Simulation summary

crystal & symmetry & system & functional & remark & result & observed \\
\hline
solid Zr(C8H14NO2)2(NEt2)2 (C8H14NO2 has SMILES COCCN=C(C)C=C(C)[O-]) & - & molecular crystal, space group P21/c, 4 formula units per primitive cell & PBE0-D4//rev-vdW-DF2 & the same calculation in rev-vdW-DF2 missed its lab check on differences between like compounds & sublimation energy excluding zero-point and thermal contributions 125.5 kJ/mol; sublimation enthalpy at 298 K from the static energy with a −2RT correction 120.5 kJ/mol; static sublimation energy (D4 dispersion term only) 155.5 kJ/mol & - \\
t-phase Hf$_{0.5}$Zr$_{0.5}$O$_2$ (P42/nmc) with 6.25% Ca (cation-site basis) and 3.12% compensating O vacancies (O-site basis) & - & clamped to the polar phase's (001) plane at +2% biaxial strain, in its own lowest orientation, one quasi-random Hf15Zr15Ca2O62 cell & r²SCAN+rVV10 & the tetragonal cell is distorted, and is tetragonal only on average & Bader charge of Hf (average) 2.73 e & - \\
interstitial H near the interface of GeO2 on Ge(111) & - & 1.2 Å into the amorphous GeO2 from interface 1, bonded to 1 O at charge +1, bonded to 1 O at charge -1 & HISS & one site in one model; a metastable level in HSE06; the H stays a proton, with its electrons on the stack's own atoms; the same calculation in HSE06 missed its lab check & ε(+1/0) − E$_{VBM}$, Ge 0.84 eV; ε(0/-1) − E$_{VBM}$, Ge 0.75 eV & - \\
Br-terminated Ge(111) with one Br per top-layer Ge atom & - & etch step (*Ge)2GeBr2 + H2O(g) → (*Ge)GeBr2(OH) + *GeH (H2O breaking the Ge-Ge back bond; once the site has reacted with 1 Br2), 1.25 nm² cell & rev-vdW-DF2//r²SCAN+rVV10 & r2SCAN+rVV10 missed its lab check on barriers; a barrierless path may exist; a higher saddle may lie on the way; an adsorbed atom starts beneath the surface; includes the strain of a crowded layer; other bonds change too; the saddle covers only a later part of the step; the saddle covers only part of the step & activation energy of the reverse reaction 0.88 eV & - \\
ZrO$_2$ (zirconium dioxide) & No. 29 & polar orthorhombic structure, axes b < c < a & PBEsol & - & unit cell dimension a 5.258 Å; unit-cell parameter b 5.052 Å; unit cell dimension c 5.072 Å & a = 5.26, b = 5.068, c = 5.077 Å (diffraction, on the paper's own axes) \\
surface reaction Si(CH3)2* → SiCH3* + CH3* on θ-phase CuAl2(101) (Al/Cu termination) & - & - & optB88-vdW//rev-vdW-DF2 & the same calculation in rev-vdW-DF2 missed its lab check & energy barrier for the surface reaction from the adsorbed initial state 1.07 eV & - \\
reaction Si3H8* → SiH3SiH2* + SiH3* on Ru/Si-terminated CsCl-type RuSi(110) precovered with 3.1 PF3 per nm² & - & 0.97 nm² cell & RPBE//rev-vdW-DF2 & an adsorbate has partly split; it may split as it lands; the saddle has no imaginary mode on a rigid slab; the barrier may be too low, as DFT didn't follow the whole path & energy barrier for the surface reaction from the adsorbed initial state 1.02 eV & - \\
CH$_2$CHCCH* dissociation to CH$_2$CHCC* and H* on C54-phase TiSi$_2$(131) with mixed Si/Ti termination (indexed with a < b < c) & - & - & RPBE//rev-vdW-DF2 & - & energy barrier for the surface reaction from the adsorbed initial state 1.13 eV; energy of the activated complex relative to the reactant in the gas phase -1.12 eV & - \\
uncovered Cu(111) surface & - & reaction AlMe2* → AlMe* + Me* (further dissociation; following AlMe3 → AlMe2* + Me*; the grafted Al is bonded to three Cu of the surface), 0.88 nm² cell & r²SCAN+rVV10 & - & zero-point energy difference between transition state and initial state 0.00 eV; zero-point energy correction to the reaction energy -0.01 eV & - \\
β-silicon nitride & - & Os-on-Si substitution (Os$_{Si}$), charge -1, spin 1/2, about Cs symmetry, nucleus: N with 2 Si at 1.67 Å and 1 Os at 1.89 Å, 1.89 Å from the atom with the most spin & PBEsol on HSE06 geometries & - & isotropic hyperfine parameter A$_{iso}$ of ¹⁴N 6.41 MHz; dipolar hyperfine coupling T of ¹⁴N (A∥ = A$_{iso}$ + 2T) 2.92 MHz; ¹⁴N quadrupole coupling constant e²qQ/h 0.48 MHz; spin-up minus spin-down electron count in the atom's Voronoi cell 0.057 electrons & - \\
w-aluminum nitride & - & Ge-Zr pair (Ge$_{Al}$–Zr$_{Al}$), in its lowest form at each charge & HSE06 & not checked against measurements & lowest of the three principal elastic dipole components, charge -1, Fermi level pinned to the VBM (positive = lattice dilation) 12.8 eV; P$_2$ (principal elastic dipole components ordered P$_1$ ≤ P$_2$ ≤ P$_3$, positive = expansive), q = -1, E$_F$ = E$_{VBM}$ 24.8 eV; largest elastic dipole eigenvalue at charge -1, Fermi energy at the valence-band maximum (positive if the lattice expands) 27.5 eV & - \\
amorphous SiOCN with 11% H (modelled as Si40O40N18C10H14) & - & reaction Si-C + CH3OH → Si-OCH3 + H-C of one molecule with one Si-C bond, at one 1.86 Å bond picked as typical, with the attacked Si bonded to 2 O, 1 N and 1 C, and the leaving C to 2 H and 2 Si at angles of 109°, 110° and 112° to the bond & PBE0-D3(BJ) on r²SCAN+rVV10 geometries & not checked against measurements; the glass is a bond-switching model & initial-state energy (molecule next to the bond) referenced to the free gas and the bare glass -0.80 eV & - \\
sapphire (aluminum oxide) & - & Cl-N pair (Cl$_{O}$–N$_{O}$), charge +1, spin 1/2, about C1 symmetry, nucleus: Al with 5 O at 1.87 to 1.99 Å and 1 N at 1.93 Å, 1.93 Å from the atom with the most spin & r²SCAN on HSE06 geometries & - & ²⁷Al C$_Q$ -4.28 MHz; spin-up minus spin-down electron count in the atom's Voronoi cell 0.000 electrons & - \\
wurtzite gallium nitride & - & F-Li pair (F$_{N}$–Li$_{Ga}$), charge 0 & r2SCAN & - & mean Bader charge on 3 N atoms at 2.5 Å from the defect centre -1.66 e; QTAIM charge of a single Ga atom 2.6 Å away from the defect centre 1.63 e; mean Bader charge on 2 Ga atoms at 2.7 Å from the defect centre 1.63 e; mean Bader charge on 2 Ga atoms at 3.8 Å from the defect centre 1.61 e; mean Bader charge on 2 N atoms at 3.8 Å from the defect centre -1.61 e; mean Bader charge on 2 Ga atoms at 4.0 Å from the defect centre 1.61 e & - \\
antimony- and lithium-doped TiO$_2$ anatase (3 Sb and 1 Li in place of titanium in 16 formula units) & - & lowest arrangement found, stress-free, space group C2, the ideal anatase cell's axes a ≤ b, single domain at 0 K and fixed strain & PBEsol & the same calculation in r2SCAN+rVV10 missed its lab check & ε$_r$ along b between E = −1 and +1 MV/cm 40.2; polarization change ΔP along b under a field of 1 MV/cm applied in the stiffer sense 3.45 μC/cm²; energy storage density at 1 MV/cm along b, in the stiffer direction 1.70 J/cm³; P(1 MV/cm) − P(0) along the softer sense of b 3.49 μC/cm²; energy stored per unit volume in a 1 MV/cm field along the softer of the ±b directions 1.72 J/cm³ & - \\
additional Cl atom in a-Ta$_4$N & - & in one cell, at the most stable site, with nearby atoms Ta 2.42, Ta 2.48, Ta 2.48, Ta 2.49, Ta 2.63, N 2.70, Ta 2.74 Å away, without zero-point energy & r2SCAN & not checked against measurements; a most stable site has a host atom moved to another place, and a lower one may have been missed; a learned potential made the glass & solution energy E$_s$ per dissolved atom at the energetically preferred site, from Cl$_2$ gas -0.70 eV & - \\
InF3(01-12) & - & ligand transfer F* + SiCl(CH3)3 → Cl* + SiF(CH3)3, which hands Cl to a top In atom (originally bonded to 6 F), 1.17 nm² cell & r²SCAN+rVV10 & - & chlorine-indium distance in the transition-state geometry, for the bond that forms 2.49 Å; silicon-fluorine distance in the transition-state geometry, for the bond that forms 2.01 Å; r(Si-Cl) at the TS, bond broken 2.36 Å; F-In interatomic distance at the saddle point, shorter of two bonds the reaction breaks 2.05 Å; F–In distance at the saddle point, longer of two bonds broken by the reaction 3.35 Å; lower bound on the magnitude of the transition-state imaginary frequency 64 cm⁻¹ & - \\
atomic N on the Si-terminated tetragonal MoSi$_2$(112) surface & - & 1.2 N atoms/nm², most stable site & rev-vdW-DF2 & - & shortest N–Mo distance 2.22 Å & - \\
Mo(110) + 0.5 ML O (3-fold hollow, 2×1) & - & one impact of a neutral 50 eV Ar atom, incident at 75° from the normal, on a line that passes 1.77 Å from O 1.1 Å above the top and 0.94 Å from O 1.1 Å above the top, slab at 0 K, depths below the host's highest atom, negative above it & r²SCAN molecular dynamics & one trajectory, not a mean & substrate kinetic energy E$_k$ at 25.9 fs 0.00 eV; substrate kinetic energy E$_k$ at 30.1 fs 0.00 eV; substrate kinetic energy E$_k$ at 60 fs 0.97 eV; substrate kinetic energy E$_k$ at 71.3 fs 2.69 eV; substrate kinetic energy E$_k$ at 86.7 fs 2.67 eV; substrate kinetic energy E$_k$ at 122.5 fs 2.11 eV & - \\
an extra O atom in amorphous W64B20N16 & - & in one cell, at the most stable site, with nearby atoms W 2.17, W 2.19, W 2.19, W 2.21, N 2.46 Å away & r2SCAN & a learned potential made the glass & vibrational frequency ν$_{min}$ of O (lowest of 3 modes, fixed host) 372 cm⁻¹; O vibrational frequency (host atoms fixed, middle of three modes) 444 cm⁻¹; highest of the three O vibrational frequencies with host atoms fixed 484 cm⁻¹ & - \\
first transition state in the aqueous cleavage of the In-O bond of In(OH)2(H2O)-OSi(OH)3 (a cluster model of a silicate of In) by F⁻ & - & 3 further explicit waters, etchant at 1 mol/L, a path on which the metal first binds the new group; at this point: In-F forms & B3LYP-D4/C-PCM & - & imag. freq. (abs. value) 104 cm⁻¹ & - \\
a-GeSe & - & one He atom, at one cell's lowest site, centred 2.89 Å from the nearest atom of the undisturbed glass, closest contact He to Se 2.93 Å & PBE0-D3(BJ) on r²SCAN+rVV10 geometries & not checked against measurements; a learned potential made the glass & incorporation energy E$_{inc}$ (free-gas reference, negative means bound) 0.05 eV & - \\
third transition state along the aqueous fluorine anion (F⁻) etching pathway of SiGe, modeled as Si-Ge bond cleavage in the Si(GeH$_3$)(SiH$_3$)(OH)-GeH$_3$ cluster & - & 3 further explicit waters, etchant at 1 mol/L, associative path; at this point: H transfer & B3LYP-D4/C-PCM & - & Si-Ge bond distance (bond to the leaving group) 4.060 Å; imag. freq. (abs. value) 1246 cm⁻¹ & - \\
hafnon (hafnium silicate) & - & Co-on-Hf substitution (Co$_{Hf}$), net spin 6 μB at charge +1 and 5 μB at charge 0 & DD-r²SCAN & the same atoms are lower as another defect; the spin is unsure & configuration-coordinate difference ΔQ between the q = +1 and q = 0 equilibrium geometries 3.10 amu^½ Å; max. atomic displacement, +1/0 0.22 Å & - \\
hydroxylated rutile SnO2(110), with 4.7 terminal OH and 4.7 bridging OH per nm² & - & In atom (in CH4InO; bonded to O and C, and to 2 O of the surface) of the adsorbed product of the step O-InMe2* + H2O → O-InMe(OH)* + CH4 (earlier: InMe3 binds at O-H and loses Me as CH4), coverage 0.78 per nm² & r²SCAN+rVV10 & the product may have lower forms & interatomic distance between bonded In and O atoms 2.07 Å; interatomic distance between bonded In and C atoms 2.13 Å; length of the shortest bond from indium to surface oxygen 2.10 Å; In-O bond length to surface (max) 2.14 Å; height above the topmost non-hydrogen atom of the adsorbate-free surface 1.1 Å & - \\
atomic H adsorbed on Ru(10-15) precovered with 1.8 dmpd per nm² & - & 1.69 nm² cell, dmpd: 2,4-dimethylpentadienyl & r²SCAN+rVV10//rev-vdW-DF2 & the same calculation in rev-vdW-DF2 missed its lab check on clean surfaces & formation energy relative to H$_2$(g) -0.78 eV & - \\
oxygen vacancy near the SiO$_2$/Ge(001) interface & - & 0.5 Å into the amorphous SiO2 from interface 1, total charge 0, reaction: Si-Ge + H2 → Si-H + H-Ge & RPBE & one path at one site in one model; an end point may not be fully relaxed; may include a change elsewhere in the stack; not checked against measurements & energy change from the isolated neutral site and gaseous H$_2$ to the final state 0.88 eV & - \\
unmodified silver (111) & - & ordered monolayer of the phosphonic acid C4H11O3P (R-PO(OH)2 → RPO3* + H2, R = butyl), 3.47 molecules per nm², 1 per cell & rev-vdW-DF2 & this kind of calculation missed its lab check & ML thickness (top atom of uncoated substrate to top atom of film, leaving out H) 6.9 Å & - \\
reaction Ir(cyclo[CCHCHCHCH])* → Ir* + cyclo[CCHCHCHCH]* on Si-terminated IrSi(011) (axes b < a < c) precovered with 15.3 Si per nm² & - & 1.57 nm² cell & optB88-vdW//rev-vdW-DF2 & the same calculation in rev-vdW-DF2 missed its lab check on clean surfaces' barriers; the saddle has no imaginary mode on a rigid slab; the layer is metastable & ΔE$_{TS}$ relative to the clean surface (gas-phase reference for both) -1.60 eV & - \\
amorphous In-Ga-Zn oxide (In:Ga:Zn = 1:3:2) & - & Ga atom (bonded to 4 O; 3.05 Å from the defect) at an O vacancy with one H 3.6 Å away (charge -1; as H on metal; the missing O was bonded to 1 Ga and 3 Zn; the metals nearest to the vacant site are Zn at 1.2 Å, Ga at 1.6 Å, Zn at 2.4 Å, Ga at 3.0 Å and Ga at 3.5 Å) & HSE06 on r²SCAN geometries & such values missed their lab check; a learned potential made the glass; metals trap two of the electrons, and in HSE06 such forms are almost never as stable as charge +1 & gallium-71 quadrupolar coupling C_Q -18.9 MHz & - \\
monoclinic (P21/c) Hf0.25Zr0.75O2 with La on 12.5% of the cation sites and compensating vacancies on 3.12% of the O sites & - & stress-free, one quasi-random Zr21Hf7La4O62 cell & LDA & not checked against measurements; the polar phase is strongly distorted & relative energy with respect to the ferroelectric Pca2_1 phase 10.4 meV per formula unit & - \\
gas-phase silylation reaction SiH$_3$N(CH$_3$)$_2$ + Si$_2$Cl$_6$ → CH$_3$N(CH$_3$)SiH$_2$SiCl$_3$ + SiHCl$_3$ & - & - & transition-state theory with Eckart tunneling on PW6B95-D3(BJ)//ωB97X-D3(BJ) & not checked against measurements & log₁₀ of the rate coefficient in cm³ molecule⁻¹ s⁻¹ at 100 °C in the high-pressure limit -41.8; log₁₀ of the rate coefficient in cm³ molecule⁻¹ s⁻¹ at 200 °C in the high-pressure limit -36.3; log₁₀ of the rate coefficient in cm³ molecule⁻¹ s⁻¹ at 300 °C in the high-pressure limit -32.6; log₁₀ of the rate coefficient in cm³ molecule⁻¹ s⁻¹ at 400 °C in the high-pressure limit -30.0 & - \\